Calculated properties

Formula, Space group, Method, Remark, Result, experiment
wolframite-type MnMoO4, -, r2SCAN+rVV10, -, maximum local magnetic moment 3.93 μ_B; saturation magnetic polarisation J_s 0.00 T; FM stabilisation energy against the most favourable competing order -40 meV per magnetic atom, -
Ruddlesden-Popper Ca3Ru2O7, -, r2SCAN+U, -, maximum local magnetic moment 1.14 μ_B; saturation magnetic polarisation J_s 0.00 T; FM stabilisation energy against the most favourable competing order -33 meV per magnetic atom, "ordered moment = 1.95 μB (orthorhombic bilayer Ruddlesden-Popper, single crystal, for Ru, vibrating sample magnetometry)"
monoclinic Rb24La7TiSb16O48, C2/m, r2SCAN, the magnetic order is undecided, maximum local magnetic moment 0.71 μ_B; saturation magnetic polarisation J_s 0.01 T, -
Co5Al6, P-3m1, r2SCAN, -, maximum local magnetic moment 0.71 μ_B; saturation magnetic polarisation J_s 0.00 T; unsigned degree of spin polarisation at E_F 0.00 %; FM stabilisation energy against the most favourable competing order -6 meV per magnetic atom, -
Sr7Pa4MoF44, P1, r2SCAN, the magnetic order is undecided, maximum local magnetic moment 0.76 μ_B; saturation magnetic polarisation J_s 0.03 T; FM stabilisation energy against the most favourable competing order -1 meV per magnetic atom, -
orthorhombic TiMnGe2, Pbam, r2SCAN, -, maximum local magnetic moment 2.67 μ_B; saturation magnetic polarisation J_s 0.00 T; unsigned degree of spin polarisation at E_F 0.00 %; FM stabilisation energy against the most favourable competing order -30 meV per magnetic atom, -
orthorhombic YScMn3FeGe4, Pmm2, r2SCAN, -, maximum local magnetic moment 3.48 μ_B; saturation magnetic polarisation J_s 0.39 T; unsigned degree of spin polarisation at E_F 18 %; FM stabilisation energy against the most favourable competing order -31 meV per magnetic atom, -
cubic Y2MnSe4, Fd-3m, r2SCAN+U, -, maximum local magnetic moment 4.47 μ_B; saturation magnetic polarisation J_s 0.00 T; FM stabilisation energy against the most favourable competing order -1 meV per magnetic atom, -
orthorhombic ZrMnAl, Amm2, r2SCAN, the magnetic order is undecided, maximum local magnetic moment 3.46 μ_B; saturation magnetic polarisation J_s 0.26 T; unsigned degree of spin polarisation at E_F 1 %; FM stabilisation energy against the most favourable competing order -11 meV per magnetic atom, -
rhombohedral Hf2Mn3Ir, R-3m, r2SCAN, the magnetic order is undecided, maximum local magnetic moment 3.09 μ_B; saturation magnetic polarisation J_s 0.00 T; unsigned degree of spin polarisation at E_F 0.00 %; FM stabilisation energy against the most favourable competing order -55 meV per magnetic atom, -
orthorhombic GdNiGe3, Cmmm, r2SCAN, -, maximum local magnetic moment 7.10 μ_B; saturation magnetic polarisation J_s 0.00 T; unsigned degree of spin polarisation at E_F 0.00 %; FM stabilisation energy against the most favourable competing order -8 meV per magnetic atom, -
tetragonal V2TeO6, P42/mnm, HSE06, -, maximum local magnetic moment 1.52 μ_B; saturation magnetic polarisation J_s 0.00 T; FM stabilisation energy against the most favourable competing order -36 meV per magnetic atom, -
alpha-Dy, -, r2SCAN, 4f moments left out; the magnetic order is undecided, maximum local magnetic moment 0.35 μ_B; saturation magnetic polarisation J_s 0.22 T; unsigned degree of spin polarisation at E_F 1 %; FM stabilisation energy against the most favourable competing order 1 meV per magnetic atom, "ordered moment = 10 μB (hcp, for Dy, approximate), saturation magnetisation = 3.669 T (extrapolated to 0 K)"
FeV2O6, P-1, r2SCAN+U, -, maximum local magnetic moment 3.44 μ_B; saturation magnetic polarisation J_s 0.00 T; FM stabilisation energy against the most favourable competing order -4 meV per magnetic atom, -
Hg3Cd8ReTe12, P1, r2SCAN+rVV10, -, maximum local magnetic moment 2.95 μ_B; saturation magnetic polarisation J_s 0.07 T, -
Dy2ThGa4, Immm, r2SCAN, 4f moments left out; the magnetic order is undecided, maximum local magnetic moment 0.05 μ_B; saturation magnetic polarisation J_s 0.02 T; unsigned degree of spin polarisation at E_F 7 %, -
tetragonal MnBe15Sn16P32, P-4, r2SCAN, the magnetic order is undecided, maximum local magnetic moment 3.92 μ_B; saturation magnetic polarisation J_s 0.05 T, -
tetragonal Ni3Pt4, I4/mmm, r2SCAN, -, maximum local magnetic moment 1.03 μ_B; saturation magnetic polarisation J_s 0.53 T; unsigned degree of spin polarisation at E_F 56 %; FM stabilisation energy against the most favourable competing order 7 meV per magnetic atom, -
GdMoO4Cl, C2/m, r2SCAN, the magnetic order is undecided, maximum local magnetic moment 6.88 μ_B; saturation magnetic polarisation J_s 0.00 T; FM stabilisation energy against the most favourable competing order 0.0 meV per magnetic atom, -
rhombohedral Zn8Ti7NbF48, R-3, r2SCAN0, the magnetic order is undecided, maximum local magnetic moment 0.49 μ_B; saturation magnetic polarisation J_s 0.01 T, -
tetragonal ScVSi, P4/nmm, r2SCAN, the magnetic order is undecided, maximum local magnetic moment 0.22 μ_B; saturation magnetic polarisation J_s 0.14 T; unsigned degree of spin polarisation at E_F 27 %; FM stabilisation energy against the most favourable competing order 3 meV per magnetic atom, -
cubic Mn2Ti3O8, P4332, r2SCAN, -, maximum local magnetic moment 3.92 μ_B; saturation magnetic polarisation J_s 0.00 T; FM stabilisation energy against the most favourable competing order -15 meV per magnetic atom, -
orthorhombic RbGd2AgS4, Cmcm, r2SCAN+rVV10, -, maximum local magnetic moment 6.96 μ_B; saturation magnetic polarisation J_s 0.00 T; FM stabilisation energy against the most favourable competing order -4 meV per magnetic atom, -
rhombohedral FeRh5Ga4, R-3m, r2SCAN, -, maximum local magnetic moment 3.38 μ_B; saturation magnetic polarisation J_s 0.00 T; unsigned degree of spin polarisation at E_F 0.00 %; FM stabilisation energy against the most favourable competing order -6 meV per magnetic atom, -
trigonal TaCo3Ga2, P-3m1, PBEsol, -, maximum local magnetic moment 0.75 μ_B; saturation magnetic polarisation J_s 0.31 T; unsigned degree of spin polarisation at E_F 56 %; FM stabilisation energy against the most favourable competing order 11 meV per magnetic atom, -
monoclinic Hg8Cd3IrTe8S4, Cm, r2SCAN+rVV10, -, maximum local magnetic moment 0.35 μ_B; saturation magnetic polarisation J_s 0.00 T; unsigned degree of spin polarisation at E_F 0.00 %; FM stabilisation energy against the most favourable competing order -7 meV per magnetic atom, -
monoclinic Li4Ni3V3Sb2O16, Cm, r2SCAN+U, the magnetic order is undecided, maximum local magnetic moment 1.66 μ_B; saturation magnetic polarisation J_s 0.04 T; FM stabilisation energy against the most favourable competing order 0.0 meV per magnetic atom, -
cubic Ta3Cr3N, Fd-3m, r2SCAN, -, maximum local magnetic moment 0.78 μ_B; saturation magnetic polarisation J_s 0.09 T; unsigned degree of spin polarisation at E_F 54 %, -
triclinic V2B2O5, P-1, r2SCAN+U, -, maximum local magnetic moment 2.25 μ_B; saturation magnetic polarisation J_s 0.00 T; FM stabilisation energy against the most favourable competing order -67.5 meV per magnetic atom, -
tetragonal Ti3Te2, I4/mmm, r2SCAN+rVV10, -, maximum local magnetic moment 0.94 μ_B; saturation magnetic polarisation J_s 0.00 T; unsigned degree of spin polarisation at E_F 0.00 %; FM stabilisation energy against the most favourable competing order -46 meV per magnetic atom, -
triclinic Mg4CdFe3P16O48, P-1, r2SCAN+U, the magnetic order is undecided, maximum local magnetic moment 3.48 μ_B; saturation magnetic polarisation J_s 0.05 T; FM stabilisation energy against the most favourable competing order -1 meV per magnetic atom, -
rhombohedral Sc16Ge15VO56, R-3m, r2SCAN, the magnetic order is undecided, maximum local magnetic moment 0.78 μ_B; saturation magnetic polarisation J_s 0.01 T, -